Computed values

crystal, symmetry, case, method, remark, result, experimental value
RhAg2Ga intermetallic, "P4/mmm, no. 123", -, PBEsol, -, lowest zone-centre optic mode frequency (negative when imaginary) 103.0 cm-1, -
Zr2CO, "Pmma, no. 51", -, BEEF-vdW, -, computed electronic band gap 0.0 eV, -
NaBa2AgBr6 (sodium barium silver bromide), "R3, no. 146", under 2 GPa, r2SCAN, -, volume per atom 30 A^3/atom, -
MgAgAs-type ScAuSn, -, "uniaxial ε_[001] = -3%, ε_⊥ = 0", LDA, doubtful: the gap is so narrow that the bands may be crossed or inverted, computed minimum direct band gap 1.305 eV, -
PdWP2 (palladium tungsten phosphide), "P63/mmc, no. 194", -, PET-OMat-S (machine-learned potential), without LO-TO splitting, top zone-centre optical mode 358 cm-1, -
ordered MgSn0.5Si0.5P2, "I-4, no. 82", -, r2SCAN, -, volume per atom 23 A^3/atom, -
ZrIr2Zn intermetallic, "P4/mmm, no. 123", -, LDA, -, volume per atom 15 A^3/atom, -
BeCd4S4Se, "R3m, no. 160", -, MACE-MPA-0 (machine-learned potential), -, enthalpy of formation -0.6 eV atom⁻¹, -
Pd5ZnAs (palladium zinc arsenide), "P4/mmm, no. 123", -, r2SCAN, -, lowest zone-centre optic mode frequency (negative when imaginary) 84.71 cm-1, -
Mg3PI3, "Pm, no. 6", -, PBEsol, -, Debye temperature derived from elastic moduli 161.0 K, -
ε-FeSi, "P213, no. 198", +3% isotropic strain within the (001) plane, PBEsol, -, volume per atom 11 A^3/atom, -
PbSi7C2Ge6, "Imm2, no. 44", -, SG4, -, enthalpy of formation 0.4 eV atom⁻¹, -
CdZnSnSe4 (cadmium zinc tin selenide), "I-4, no. 82", -, r2SCAN, -, direction-averaged hole mass m_h (harmonic mean) 0.326 m₀, -
YTaAs (yttrium tantalum arsenide), "I4/mmm, no. 139", -, PET-OMAD-S (machine-learned potential), -, volume per atom 20 A^3/atom, -
RuIr2 intermetallic, "P-3m1, no. 164", -, HSE06, -, computed electronic band gap 0.0 eV, -
cubic BaZrO3, Pm-3m, -, optB88-vdW, -, computed minimum direct band gap 3.460 eV, "smallest direct gap = 4.89 eV (cubic perovskite, UV-visible transmittance)"